tetragonal MoPt2Cu (space group P4/mmm, no. 123), Nb_Mo center, substituted fraction x = 1/8 / r2SCAN / unit-cell edge length a 2.774 Å / unit-cell parameter c 7.465 Å / avg. dopant–NN distance (12 neighbors) 2.773 Å / change in cell volume per atom 0.468 %
MgSn4ZnO6, two-dimensional crystal / HSE06 / unit-cell edge length a 5.443 Å / b-axis lattice constant 16.18 Å / distance between the outermost atomic planes 2.423 Å
monoclinic SbSI (space group C2/m, no. 12) / r2SCAN+D3(BJ) / unit-cell edge length a 12.68 Å / b-axis lattice constant 4.074 Å / unit-cell parameter c 8.917 Å
cubic TaCr2 (space group Fd-3m, no. 227), Cu_Ta center, substituted fraction x = 1/8 / r2SCAN / unit-cell edge length a 6.856 Å / avg. dopant–NN distance (16 neighbors) 2.841 Å / change in cell volume per atom -1.613 %
monoclinic Fe3Ni (space group P2/m, no. 10), Co_Fe center (8-fold site), 4.17% Co substitution / r2SCAN / unit-cell edge length a 2.465 Å / b-axis lattice constant 4.022 Å / unit-cell parameter c 4.714 Å / avg. dopant–NN distance (8 neighbors) 2.449 Å / change in cell volume per atom -0.011 %
cubic CaPtSi (space group P213, no. 198), Sn_Si center, substituted fraction x = 1/16 / r2SCAN / unit-cell edge length a 6.374 Å / avg. dopant–NN distance (3 neighbors) 2.563 Å / change in cell volume per atom 1.417 %
trigonal AgTlGeF6 (space group P312, no. 149), O_F center, 16.7% O substitution / HSE06 / unit-cell edge length a 5.703 Å / unit-cell parameter c 5.828 Å / d_avg (doped site to nearest atom) 1.806 Å / change in cell volume per atom -4.979 %
xilingolite (Pb3Bi2S6) / r2SCAN / unit-cell edge length a 13.62 Å / b-axis lattice constant 4.097 Å / unit-cell parameter c 21.12 Å / cell angle beta (conventional cell) 92.69 °; vs measured: a = 13.511, b = 4.085, c = 20.649 Å (crystal structure refinement, on the paper's own axes)